Comparing methods with experiment: volume

### glaserite-type K3YbV2O8
| source | value | notes |
|---|---|---|
| DFT-r2SCAN | 16.03 Å³/atom | calculated |
| measured | 16.00 Å³/atom | 293 K, diffraction |

### SmS (Fm-3m)
| source | value | notes |
|---|---|---|
| DFT-r2SCAN | 22.71 Å³/atom | calculated |
| DFT-PBEsol | 23 Å³/atom | calculated |
| PET-OMat (a learned potential that was trained on PBE), at its own relaxed structure and not DFT's | 22.71 Å³/atom | calculated |
| measured | 23.15 Å³/atom | diffraction |

### Na2BaMg(PO4)2 (P-3)
| source | value | notes |
|---|---|---|
| DFT-r2SCAN | 12.1 Å³/atom | calculated |
| DFT-PBE | 12.53 Å³/atom | calculated |
| PET-MAD-S 1.6 (machine-learned potential) | 12.1 Å³/atom | calculated |
| measured | 12.17 Å³/atom | diffraction |

### Ba5V3O12Cl apatite
| source | value | notes |
|---|---|---|
| r²SCAN+U | 17.92 Å³/atom | calculated |
| DFT-r2SCAN | 17.9 Å³/atom | calculated |
| measured | 17.76 Å³/atom | diffraction |
| measured | 17.83 Å³/atom | 298 K, diffraction |